First-principles data

compound	symmetry	theory	remark	result	experiment
RbDyO2	R-3m	DFT-r2SCAN	-	volume 17 Å³/atom	volume = 16.96 Å³/atom (diffraction)
HoPdCu4	Cmmm	DFT-r2SCAN	-	density 9.76 g/cm³; states at Fermi level 0.427 per eV per atom	-
ThNF	R-3m	r2SCAN+D4	-	density 9.41 g/cm³; energy above competing phases -120 meV/atom	-
(001) PrNiH3 surface	Cmcm	DFT-r2SCAN	-	surface energy 0.9 J/m2	-
(111) L12 LaPb3 surface	Pm-3m	DFT-PBE	-	work function 3.6 eV	-
NiHg	Pm-3m	DFT-r2SCAN	-	volume 15 Å³/atom	NiHg (P4/mmm): volume = 13.98 Å³/atom (diffraction)
(100) A15 Mo3Ge surface	-	DFT-r2SCAN	-	work function 4.3 eV	-
LaRuSi	P4/nmm	r2SCAN+rVV10	-	volume 21 Å³/atom	volume = 20.92 Å³/atom (diffraction)
ThSnF8	P4bm	r2SCAN+rVV10	-	density 5.59 g/cm³; energy above competing phases 55 meV/atom; cohesive energy 5.20 eV/atom	-
(001) Ac3Au2Si2 surface	Immm	DFT-r2SCAN	-	work function 2.3 eV	-
crystal of ZnTe with arsenic doping of 10^18.3 per cm³, thermally annealed at 500 °C following 1000 °C growth at anion share 0.3 under hydrogen at 10^−1 bar	-	VASP (PBEsol)	-	log10 of the holes per cm³ 18.71; acceptor level 0.0447 eV; log10 of the solubility per cm³ 20.43; supersaturation -0.982 eV	-
InP with 10^17 magnesium dopant atoms per cubic centimetre, synthesized at 700 °C with the anion share set to 0.7	-	our DFT code (r2SCAN)	an upper limit	log10 of the compensating charge per cm³ 12	-